First-principles data

compound  space group  functional  result  measured
intermetallic Ca5Pd2Ag2  #64  r²SCAN  interband ε2 (0.5 eV) 60; interband ε2 (0.75 eV) 50; interband ε2 (1 eV) 35; interband ε2 (1.25 eV) 21; interband ε2 (1.5 eV) 14; interband ε2 (2 eV) 10  -
double perovskite Sr2TmRuO6  -  r²SCAN  mean spins with what they induce (Ru) 2.91 μB  -
intermetallic CoPd2Al2  #65  r²SCAN  resistivity times mean free path along worst axis 31.8 ×10⁻¹⁶ Ω m²  -
La4AsSe3  #65  r2SCAN+rVV10  reflectance (450 nm) 20 %; reflectance (550 nm) 16 %; reflectance (633 nm) 9 %; reflectance (650 nm) 9 %  -
CuFe2V3O12  P-1  HSE06  calculated least direct gap 1.90 eV  -
nickel selenide (NiSe2)  #164  r2SCAN+rVV10  interband ε2 (0.5 eV) 37; interband ε2 (0.75 eV) 40; interband ε2 (1 eV) 32; interband ε2 (1.25 eV) 34; interband ε2 (1.5 eV) 29; interband ε2 (2 eV) 24  -
calcium gallium fluoride (CaGaF6)  #225  r²SCAN  energy of formation -2.90 eV/atom  -
YZrBi  I4/mmm  r2SCAN+rVV10  mean Bader basin volume (Y) 18.5 Å³; mean Bader basin volume (Zr) 21.5 Å³; mean Bader basin volume (Bi) 38.8 Å³  -
Sr8AgSn2  C2/m  r²SCAN  states at the Fermi level 0.36 per eV per atom  -
intermetallic Sr4CdZn  #123  r²SCAN  width of hyperbolic range 0.00 eV; mean interband ε2 from 800 to 2500 nm 23  -
rubidium thorium plutonium telluride (Rb3ThPu2Te6)  #12  HSE06  calculated band gap 0.15 eV  -
intermetallic Ta4W3Cr  #123  r²SCAN  interband ε2 (0.5 eV) 54; interband ε2 (0.75 eV) 26; interband ε2 (1 eV) 25; interband ε2 (1.25 eV) 26; interband ε2 (1.5 eV) 19; interband ε2 (2 eV) 16  -
tin iridium sulfide (Sn3IrS8)  #166  r2SCAN+rVV10  states at the Fermi level per eV per atom of its element (Sn 5s) 0.035; states at the Fermi level per eV per atom of its element (Sn 5p) 0.038; states at the Fermi level per eV per atom of its element (Ir 5d) 1.35; states at the Fermi level per eV per atom of its element (S 3p) 0.80  -
rubidium plutonium vanadium fluoride (RbPuVF6)  #74  r2SCAN+U  electrons per atom (filled shells, Rb 4p) 6.0; band centre from the valence band top (filled shells, Rb 4p) -11.41 eV; electrons per atom (filled shells, Pu 6d) 0.9; band centre from the valence band top (filled shells, Pu 6d) -6.98 eV; electrons per atom (filled shells, Pu 5f) 5.2; band centre from the valence band top (filled shells, Pu 5f) -1.53 eV  -
intermetallic SrCaPd2  #225  r²SCAN  states at the Fermi level 0.34 per eV per atom  -
Ti4Mo3Cu  Pmmm  r²SCAN  field gradient Vzz (Cu) 3.13 ×10²¹ V/m²; field gradient's asymmetry (Cu) 0.59; quadrupole coupling size (Cu) 16.6 MHz; highest NQR line (Cu) 8.79 MHz  -
intermetallic Sr2Ca6Au  #225  r²SCAN  states at the Fermi level per eV per atom of its element (Sr 4d) 0.92; states at the Fermi level per eV per atom of its element (Ca 3d) 0.55; states at the Fermi level per eV per atom of its element (Au 5d) 0.015  -
RbCuCrTe2Se  #11  r2SCAN+rVV10  energy of formation -0.64 eV/atom  -
intermetallic Zr5Ga  #123  r²SCAN  unscreened plasma energy of free electrons 4.25 eV; least unscreened plasma energy over polarisations 3.19 eV; lowest plasmon 16.48 eV; plasmonic quality −ε1/ε2 at 633 nm 0.25; sunlight absorbed by an opaque piece 38 %; daylight through a 10 nm film 23 %  -
BaZnGa  C2/m  r²SCAN  states at the Fermi level 0.53 per eV per atom  -
Ho2Cu(SO4)2(TeO3)2  P-1  r2SCAN+U  volume 13.2 Å³/atom  volume 13.33 Å³/atom (298 K, diffraction)
CaAl2Si2  P63/mmc  r²SCAN  interband ε2 (3 eV) 26; interband ε2 (5 eV) 9.7  -
CaGeTe2  #123  r2SCAN + SOC  valence spin splitting 0.00 meV; valence spin splitting coefficient α 0.00 eV Å; conduction split off energy 0.19 eV; conduction spin splitting 0.00 meV; conduction spin splitting coefficient α 0.00 eV Å  -
intermetallic CaAu2Ga3  #12  r²SCAN  permittivity at 633 nm (ε1) -8.9; permittivity at 633 nm (ε2) 24  -
lanthanum indium selenide (LaIn3Se6)  #11  r2SCAN+rVV10  elastic constant (C44) 16.6 GPa; elastic constant (C55) 22.0 GPa; elastic constant (C66) 30.2 GPa; elastic constant (C15) 4.1 GPa; elastic constant (C25) 0.7 GPa; elastic constant (C35) -1.2 GPa  -
intermetallic Zr5Zn4Al  #123  r²SCAN  mean Bader charge (Zr) 1.03 e; mean Bader charge (Zn) -1.07 e; mean Bader charge (Al) -0.90 e  -
intermetallic PrNi2Bi2  #129  r²SCAN  wavelength (dip in reflectance) 430 nm; reflectance (dip in reflectance) 41 %  -
francium vanadium iodide (Fr2VI6)  #166  r2SCAN+U+rVV10  nearest neighbours (V–I) 2.77 Å; nearest neighbours (Fr–I) 4.03 Å  -
lead copper chloride (Pb2CuCl6)  #14  r2SCAN+rVV10  electron mass (along c) 9.9 m_e; electron mass (normal to the bc plane) 19 m_e; electron mass (along b) 34 m_e  -
scandium ruthenium silicide (Sc2Ru12Si7)  #174  r²SCAN  nearest neighbours (Ru–Si) 2.29 Å; nearest neighbours (Sc–Si) 2.96 Å  -
Pt3Al  I4/mcm  r²SCAN  plasma frequency 4.38 eV; rms Fermi velocity 4.76 ×10⁵ m/s; resistivity times mean free path 12.8 ×10⁻¹⁶ Ω m²; lowest plasma frequency 3.98 eV; highest plasma frequency 4.56 eV; resistivity times mean free path along best axis 11.8 ×10⁻¹⁶ Ω m²  -
NbNi2TeSe2  #11  r2SCAN+rVV10  mean Bader basin volume (Ni) 12.3 Å³; mean Bader basin volume (Nb) 13.4 Å³; mean Bader basin volume (Te) 31.6 Å³; mean Bader basin volume (Se) 26.8 Å³  -